Simulation summary

Measurements on CdSnO3 (Pnma) find a band gap of 3.0 eV (powder). When CdSnO3 (R3c) is calculated with HSE06, the theoretical minimum direct band gap is 2.499 eV and the directionally averaged hole effective mass (harmonic mean) is 2.151 m_0. When substitutional gold on the silver site (Au_{Ag}) in PtAg3 (Pm-3m) (1 in 24) is calculated with sX-LDA, the density of states within about 0.4 eV of the Fermi energy is 0.199 states/eV per atom. We ran PBEsol on Ir3Co4Pt (P4mm) and found that its elastic tensor component C13 is 220.1 GPa, its elastic tensor component C33 is 374.9 GPa, its elastic tensor component C44 is 189.5 GPa, its maximum site-projected spin moment is 1.726 μ_B, its VRH Poisson's ratio is 0.276 and its longitudinal sound speed in the polycrystalline material is 5.397 km s⁻¹. We ran vdW-DF2 on substitutional arsenic on the sulfur site (As_{S}) (site 1 of 2) in Cu2Ga2S3Te (C2) (1 in 12) (remark: doubtful) and found that its total magnetization of the cell is 0.217 μ_B and its maximum site-projected spin moment is 0.065 μ_B. When a neutral Al-on-Ge antisite in Sr2Au4Al3Ge (P-4m2) (40-atom cell, from the pure elements) is calculated with r2SCAN, the formation energy is -0.7 eV. We ran PBEsol on neutral indium on the magnesium site (In_{Mg}) (site 3 of 3) in Mg5In (Cmmm) (36-atom cell, In-rich) and found that its formation energy is -0.4 eV. Experiment gives bulk TlCl (Pm-3m) a smallest direct gap of 3.42 eV. We ran GW (G0W0@r2SCAN) on TlCl(001) (Fm-3m) (9.5 Å film) and found that its theoretical minimum direct band gap is 4.991 eV. We ran PBEsol on CoPt8(110) (I4/mmm) (11.7 Å film) and found that its vacuum work function is 5.7 eV.